DFT results

1. monoclinic Tl2Se3O9 (P21/c): r2SCAN formation enthalpy -0.81 eV/atom
2. orthorhombic BiNi2S (Fmm2): r2SCAN+rVV10 formation enthalpy -0.24 eV/atom
3. triclinic Rh7BiBa8F40 (P-1): r2SCAN formation enthalpy -2.88 eV/atom
4. α-Ga2O3: PBEsol formation enthalpy -1.92 eV/atom [expt.: Ga2O3 (C2/m): formation enthalpy -1080 kJ/mol (298 K)]
5. tetragonal MgAg2SiTe4 (I-42m): r2SCAN formation enthalpy -0.33 eV/atom
6. orthorhombic ordered Ga0.5Al0.5Cl2 (Pnna): r2SCAN+rVV10 formation enthalpy -1.52 eV/atom
7. AlB2-type NbB2: r2SCAN formation enthalpy -0.75 eV/atom [expt.: formation enthalpy -255.9 kJ/mol (298 K, fluorine bomb calorimetry)]
8. orthorhombic Pd2Ca2Sb (Fdd2): r2SCAN formation enthalpy -0.87 eV/atom